Simulation summary

## GeSiN2O (Cm)
GW (G0W0 from PBE) results
calculated band gap Eg: 5.34 eV

## MgAl intermetallic (R-3m)
PBE results
volumetric mass density: 2.187 g cm⁻³
average nearest-neighbor distance ⟨dNN⟩: 3.009 Å
length of lattice vector a: 3.030 Å
avg. NN distance at the Mg site (12 neighbors): 3.020 Å

## MoReS4 (molybdenum rhenium sulfide) (Pm), ε_biax = +3% in the (001) plane
LDA results
remark: doubtful: the average over energy may be far from the value at the Fermi level itself, and can even change the other way
electronic DOS in a window of about ±0.2 eV centered on the Fermi energy: 0.548 states/eV per atom

## dhcp palladium
EAM (force field) results
compression modulus: 194 GPa
measured: Pd (Fm-3m): bulk modulus = 176 GPa (polycrystal)

## rock salt barium sulfide, at a pressure of 1.5 GPa
GW (G0W0 from LDA) results
calculated band gap Eg: 3.58 eV
measured: BaS (rock salt, Fm-3m) at ambient pressure: band gap = 3.78 eV (indirect)

## ordered Mg0.25Zn0.75S (Pmm2), ε_biax = +3% in the (001) plane
LDA results
harmonic average of the effective mass of holes over crystal directions: 0.434 m0
strain energy: 8.229 meV atom⁻¹
mean in-plane stress (negative in compression): 2.156 GPa

## Sr3HfPb2O9 (Cmmm)
PBEsol results
atomic volume: 14.7 A^3/atom

## TaW3S6Te2 (P-6m2)
LDA results
calculated band gap Eg: 0.00 eV

## cubic perovskite barium zirconate, -2.25% biaxial strain in (001), no Poisson relaxation
GW (G0W0 from PBEsol) results
calculated band gap Eg: 4.74 eV
measured: unstrained BaZrO3 (perovskite, Pm-3m): band gap = 5.0 eV (powder, optical spectroscopy)

## MgCdZn8Se10 (P3m1)
r²SCAN results
electron band mass: 0.14 m0

## ordered In0.5Al0.5P (P-4m2), uniaxial strain ε = +0.5% along [001]
PBEsol results
atomic volume: 22.8 A^3/atom

## In3BN4 (P3m1)
PBEsol results
atomic volume: 13.1 A^3/atom

## TaMoC2 (tantalum molybdenum carbide) (P4/mmm)
PBE results
frequency of the lowest Γ-point optical mode (negative values denote imaginary frequencies): 138.4 cm-1

## Sn3S4Se2 (Cm), -2.25% biaxial strain in (001), no Poisson relaxation
PBE+D3(BJ) results
remark: doubtful
electron band mass: 0.31 m0

## W2MoReS8 (tungsten molybdenum rhenium sulfide) (P3m1)
PBE results
electronic DOS in a window of about ±0.4 eV centered on the Fermi energy: 0.249 states/eV per atom

## La2PtCdGe2 (lanthanum platinum cadmium germanide) (P-6m2)
PBEsol results
remark: doubtful
electronic DOS in a window of about ±0.2 eV centered on the Fermi energy: 0.419 states/eV per atom